DFT results

vdW-DF-cx gives orthorhombic HgLiFrTeSe (space group C222$_1$) a hole effective mass (harmonic mean over directions) of 0.307 mₑ. PET-OMat-S (machine-learned potential) gives orthorhombic Mo$_6$W$_3$Nb (space group Amm2) an E$_{form}$ of -0.05 eV/atom. r²SCAN+D3(BJ)-ATM gives orthorhombic CuRb$_3$I$_2$ (space group Immm) (under biaxial strain of +0.5% in the (001) plane) a strain energy E$_s$ of 0.138 meV/atom and an average in-plane stress (σ$_{xx}$ + σ$_{yy}$)/2 (tensile > 0) of 0.093 GPa. PET-OMat-S (machine-learned potential) gives C49 HfSi2 (space group Cmcm) a V/N of 16.4 Å³ per atom. In the lab, HfSi2 (Cmcm) shows a volume of 16.23 Å³/atom (diffraction). HSE06 hybrid DFT predicts that orthorhombic Mg$_2$Cd$_2$S$_3$Se (space group Pmm2) (at 2 GPa) has a computed E$_g$ of 2.93 eV. DFT (PBEsol) gives rhombohedral ScRbTe$_2$ (space group R$\bar{3}$m) (uniaxial ε_[1$\bar{1}$00] = +1%, ε$_⊥$ = 0) a strain energy E$_s$ of 0.591 meV/atom and a uniaxial stress (tension positive) of 0.572 GPa. rVV10 predicts that trigonal Ga$_5$In$_3$Se$_5$S$_3$ (space group P3m1) (under biaxial strain of +0.75% in the (0001) plane) has a strain energy E$_s$ of 0.833 meV/atom and an average in-plane stress (σ$_{xx}$ + σ$_{yy}$)/2 (tensile > 0) of 0.668 GPa. DFT (PBEsol) gives InAl2P2N (space group I-4m2) a lowest zone-center optical phonon frequency (negative if imaginary) of 79.65 cm⁻¹, an average κ$_L$ at 300 K of 13.92 W/mK, a κ$_{lat}$ ⊥ c at 300 K of 17.49 W/mK and a mean phonon thermal conductivity κ$_{ph}$ at 300 K, excluding phonon-isotope scattering of 13.94 W/mK. DFT-LDA gives PbCd2S3 (space group Imm2) (remark: doubtful) a CBM effective mass of 0.44 mₑ. AM05 predicts that cubic CoTaSi (space group F$\bar{4}$3m) has a CBM effective mass of 1.46 mₑ. r2SCAN meta-GGA gives orthorhombic AlBN$_2$ (space group Pmn2$_1$) ((001) biaxial strain, ε$_∥$ = -1.5%, ε$_⊥$ = 0) a strain energy E$_s$ of 8.778 meV/atom and an average in-plane stress (σ$_{xx}$ + σ$_{yy}$)/2 (tensile > 0) of -11.48 GPa. mBJ predicts that tetragonal CdMgO$_2$ (space group I$\bar{4}$2d) has a CBM effective mass of 0.40 mₑ. DFT (PBEsol) gives CaCrO4 (space group I41/amd) (remark: doubtful) an in-plane (⊥ c) coefficient of linear thermal expansion at 300 K of 5.038 10⁻⁶/K. In the lab, CaCrO4 (I41/amd) shows a linear thermal expansion coefficient of 20.6 10⁻⁶/K (powder, along c, 298 to 848 K, variable-temperature X-ray diffraction). r2SCAN meta-GGA predicts that GaIn4N5 (space group I-4m2) (on the lattice of ScIn4N5) has a lowest zone-center optical phonon frequency (negative if imaginary) of 82.47 cm⁻¹. HSE06 hybrid DFT gives monoclinic In$_5$GaAs$_2$Bi$_4$ (space group C2) a V/N of 33.7 Å³ per atom. r2SCAN meta-GGA predicts that orthorhombic Ag$_2$SrSiS$_4$ (space group I222) has a computed E$_g$ of 1.15 eV. In experiments on Ag2SrSiS4 (tetragonal Ag2BaGeS4 type, I-42m), the band gap is 2.08 eV (powder, diffuse reflectance). HSE06 hybrid DFT predicts that cubic ZnRhRuV (space group F$\bar{4}$3m) (remark: doubtful) has a computed smallest valence-to-conduction band gap at the same k-point of 0.338 eV. DFT (PBEsol) gives tetragonal RbN$_3$ (rubidium azide) (space group P4/mmm) a hole effective mass (harmonic mean over directions) of 2.089 mₑ, a Voigt–Reuss–Hill shear modulus of 6.07 GPa, a Young's modulus E in the Hill approximation of 16.56 GPa, a C11 of 33.45 GPa and a C12 of 6.80 GPa. evGW0@r²SCAN predicts that orthorhombic Be$_3$CdTe$_4$ (space group Pmm2) has a computed E$_g$ of 2.80 eV. r2SCAN meta-GGA predicts that InN (space group F-43m) (-1.2% uniaxial strain along [111]) has an a of 4.995 Å, a ρ of 6.869 g/cc, an average nearest-neighbor distance of 2.158 Å, a minimum first-shell coordination distance d$_{min}$ of In of 2.158 Å, a d$_{max}$ from In to its first coordination shell of 2.164 Å and a ⟨ε$_⊥$⟩ of 0.305 %. Measurements on unstrained InN (cubic, F-43m) find a = 4.98 Å (300 K) and a density of 6.97 g/cm³ (X-ray). r2SCAN meta-GGA predicts that Li3Nb3FeOs2Sn3 (space group Imm2) has a highest Gamma-point phonon wavenumber of the calculated cell of 440.8 cm⁻¹ and an excess enthalpy over a mechanical mixture of F$\bar{4}$3m LiNbFeSn and F$\bar{4}$3m LiNbOsSn of 5.540 meV/atom. DFT (PBEsol) gives rhombohedral AlScPAs (space group R3m) (under biaxial strain of +0.5% in the (11$\bar{2}$0) plane) a V/N of 24.2 Å³ per atom. HSE06 hybrid DFT predicts that orthorhombic AlZnTa$_2$ (space group Amm2) (under biaxial strain of +1% in the (001) plane) has a computed E$_g$ of 0.00 eV. DFT (PBEsol) gives monoclinic In$_2$RbKAs$_2$O (space group Cm) (remark: doubtful) an ε$_s$ of 15.0.